First-principles data

LaAu3O6 (C2/c) by r2SCAN -> net spin moment 0.0 Bohr magnetons per atom
Ag2CdSnTe4 (P-42m) by r2SCAN -> formation enthalpy -0.3 eV per atom
yttrium cyanamide (C2/m) by r2SCAN -> formation enthalpy -0.9 eV per atom
ordered Bi$_2$Te$_{2.5}$Se$_{0.5}$ (P2/m), start: HSE06 by G₀W₀@HSE06 with spin-orbit coupling -> G0W0 class margin 0.38 eV, signed inversion gap at the G0W0 level (negative when bands are inverted) -0.38 eV, lasting inversion energy from one-shot GW -0.38 eV
I-copper tungsten sulfide by HSE06 -> calculated smallest valence-to-conduction band separation at the same k-point 2.81 eV, bandgap calculated with spin–orbit coupling (SOC) 2.45 eV; vs measured: optical gap 2.1 eV (roughly, at an unstated temperature, by diffuse reflectance, on a powder)
Au$_2$SbO$_3$ (P$\bar{1}$) by PET-MAD, harmonic, on a structure that the potential relaxed and DFT didn't -> MLIP-predicted lowest ω$_{opt}$(Γ) (< 0 if imaginary) 5 cm-1, highest Γ-point phonon frequency without LO-TO splitting (machine-learning potential) 845 cm-1, lowest cell-doubling zone-boundary phonon frequency (MLIP, imaginary modes shown as negative) -1 cm-1, MLIP maximum phonon frequency 877 cm-1
Fe$_3$TiN$_4$ (I$\bar{4}$2m) by PBEsol -> shear modulus of elasticity 40 GPa, E 115 GPa
Y6Fe3Ni (R-3m) by r2SCAN -> formation enthalpy 0.1 eV per atom